Simulation summary

With DFT (PBEsol), we obtain for CuPt-ordered InGaSb2 (space group R3m) (-1.5% biaxial strain in the (0001) plane) a strain perpendicular to the (0001) plane of 0.840 %.
Calculations on MnGeO<sub>3</sub> (space group R3c) with DFT (PBEsol) yield a largest atomic spin magnetic moment of 4.364 μB. Experimentally, MnGeO3 (orthopyroxene (enstatite type), Pbca) has an ordered moment of 4.27 μB (for Mn, 4.2 K, first Mn sublattice, neutron diffraction).
Calculations on Zr<sub>3</sub>CN<sub>2</sub> (space group Immm) with DFT (PBE) yield a formation energy of -1.5 eV/atom.
With DFT-LDA, we obtain for moschelite (HgI) (under uniaxial strain of +1.5% in the [100] direction, other dimensions fixed) a strain energy per atom of 0.515 meV atom⁻¹ and a uniaxial normal stress (compression negative) of 0.358 GPa.
With r2SCAN meta-GGA, we obtain for V<sub>2</sub>Se<sub>5</sub> (space group I4/mmm) (at 6 GPa) (remark: doubtful: the k-mesh, or the interpolation on it, may be too coarse) a density of electronic states g(E) within roughly 0.2 eV on either side of the Fermi level of 0.646 states/eV per atom.
With PBE0@PBE, we obtain for PbZnS<sub>2</sub> (space group Cm) ((010) plane strained biaxially by +0.75%) a theoretical band gap E<sub>g</sub> of 2.2 eV.
Calculations on Ti2SnO6 (space group C222) with DFT (PBE) (remark: without LO-TO splitting) yield a maximum zone-center phonon frequency (no LO-TO splitting) of 937 cm⁻¹.
Calculations on Sr6CN2S (space group P4/mmm) with vdW-DF-C09 (remark: doubtful: it includes the strain energy of another functional's geometry) yield a formation energy of -0.7 eV/atom.
With PET-OMAD-S (machine-learned potential), we obtain for ScNbN2O (space group Cmmm) (+2% uniaxial strain along [010]) a strain energy per atom of 2.874 meV atom⁻¹ and a uniaxial normal stress (compression negative) of 3.048 GPa.
Calculations on InBi (space group Pmmn) with DFT (PBEsol) yield a crystallographic density D<sub>x</sub> of 9.283 g/cm3, a nearest-neighbor distance averaged over all atoms of 3.110 Å, a unit-cell parameter a of 5.671 Å, a lattice constant b of 6.220 Å, a unit-cell parameter c of 3.284 Å and a minimum distance from Bi to any other atom of 3.110 Å.
Calculations on Ca2ZnO2Cl2 (space group I4/mmm) with r2SCAN meta-GGA yield a direction-averaged hole mass m<sub>h</sub> (harmonic mean) of 0.716 m_e.
Calculations on Eu<sub>6</sub>ZnIn (space group P-6m2) with PET-OMat-S (machine-learned potential) (remark: without LO-TO splitting) yield a maximum zone-center phonon frequency (no LO-TO splitting) of 97 cm⁻¹.
With DFT (PBEsol), we obtain for CuAu-ordered AlGaN<sub>2</sub> ((001) plane strained biaxially by -1%) a min. optical phonon freq. at Γ (imag. as negative) of 248.6 cm⁻¹.
Calculations on a nanosheet of Hg<sub>2</sub>WO<sub>4</sub> with HSE06@PBE yield a theoretical band gap E<sub>g</sub> of 4.0 eV.
With DFT (PBE), we obtain for GaAl<sub>2</sub>PAs<sub>2</sub> (space group P3m1) ((0001) plane strained biaxially by +0.75%) (remark: doubtful) a static ε<sub>r</sub> of 13.
With DFT (PBEsol), we obtain for ThSi (space group P6<sub>3</sub>/mmc) (+1.5% axial strain in the [0001] direction) a density of electronic states g(E) within roughly 0.2 eV on either side of the Fermi level of 0.384 states/eV per atom, an avg. Fermi velocity v<sub>F</sub> of 2.656 10⁵ m/s, a strain energy per atom of 3.789 meV atom⁻¹ and a uniaxial normal stress (compression negative) of 2.484 GPa.
With DFT (PBEsol), we obtain for Li<sub>2</sub>ZnTiH<sub>8</sub> (space group P-1) a formation energy of -0.2 eV/atom.
With r2SCAN+rVV10, we obtain for Pb<sub>2</sub>TiNbO<sub>6</sub> (space group P4/mmm) a density of electronic states g(E) within roughly 0.2 eV on either side of the Fermi level of 0.229 states/eV per atom, a spin polarization near the Fermi level of 20.23 % and a largest atomic spin magnetic moment of 0.390 μB.
With DFT (PBEsol), we obtain for CdTe (space group P6<sub>4</sub>22) (-1% axial strain in the [0001] direction) a strain energy per atom of 0.409 meV atom⁻¹ and a uniaxial normal stress (compression negative) of -0.432 GPa.
Calculations on Hf<sub>2</sub>Ti<sub>3</sub>N<sub>5</sub> (space group I4/mmm) with rSCAN yield a density of electronic states g(E) within roughly 0.2 eV on either side of the Fermi level of 0.402 states/eV per atom.
Calculations on MgPb (space group P4/mmm) ((001) plane strained biaxially by +2.4%) with DFT (PBE) (remark: doubtful) yield a strain energy per atom of 3.030 meV atom⁻¹.
With mBJ, we obtain for Zn<sub>4</sub>HfSiO<sub>8</sub> (space group I-4) a m<sub>e</sub>* of 0.44 m_e.
Calculations on NbP (space group I4<sub>1</sub>md) with DFT (PBEsol) yield a unit-cell parameter a of 3.319 Å, a unit-cell parameter c of 11.28 Å, a crystallographic density D<sub>x</sub> of 6.618 g/cm3, a nearest-neighbor distance averaged over all atoms of 2.518 Å, a minimum distance from Nb to its nearest neighbors of 2.518 Å and a first-shell Nb bond distance (max.) of 2.524 Å. In the lab, it shows a = 3.34, c = 11.408 Å (β) and a density of 6.54 g/cm³ (β, X-ray).
With HSE06@PBE, we obtain for a nanosheet of PtS<sub>2</sub> (+2.4% in-plane biaxial strain) a theoretical minimum direct energy gap of 2.367 eV.
With r2SCAN meta-GGA, we obtain for Ti<sub>2</sub>Ta<sub>2</sub>NbVC<sub>6</sub> (space group Amm2) (-4.5% axial strain in the [001] direction) a theoretical band gap E<sub>g</sub> of 0.0 eV.
Calculations on Ge3Si (space group P-3m1) (+2% biaxial strain in the (11-20) plane) with GFN1-xTB (tight binding) yield a strain energy per atom of 7.815 meV atom⁻¹ and a mean in-plane stress σ<sub>∥</sub> (positive = tensile) of 2.593 GPa.
Calculations on ScGaO<sub>3</sub> (space group Cm) ((010) biaxial strain, ε<sub>∥</sub> = -2.4%, ε<sub>⊥</sub> = 0) with CHGNet 0.3.0 (machine-learned potential) yield a strain energy per atom of 12.63 meV atom⁻¹ and a mean in-plane stress σ<sub>∥</sub> (positive = tensile) of -8.223 GPa.
With rigid-ion Morse (force field), we obtain for ZrSi<sub>3</sub>O<sub>8</sub> (space group C2/m) a cell volume per atom of 9 Å³/atom.
With HSE06@PBE, we obtain for β-Si<sub>3</sub>N<sub>4</sub> ((11-20) plane strained biaxially by -0.8%) a theoretical minimum direct energy gap of 6.148 eV. In experiments on unstrained Si3N4 (Fd-3m), the band gap is 5.05 eV.
Calculations on InGaBi2 (space group P3m1) with PET-OMat-S (machine-learned potential) (remark: without LO-TO splitting) yield a maximum zone-center phonon frequency (no LO-TO splitting) of 158 cm⁻¹.
Calculations on Sc3In2AlN6 (space group P3m1) with DFT (PBEsol) (remark: doubtful: it includes the strain energy of another functional's geometry) yield a formation energy of -1.1 eV/atom.
Calculations on a nanosheet of BN (-0.75% in-plane biaxial strain) with DFT (PBEsol) yield a theoretical band gap E<sub>g</sub> of 4.7 eV.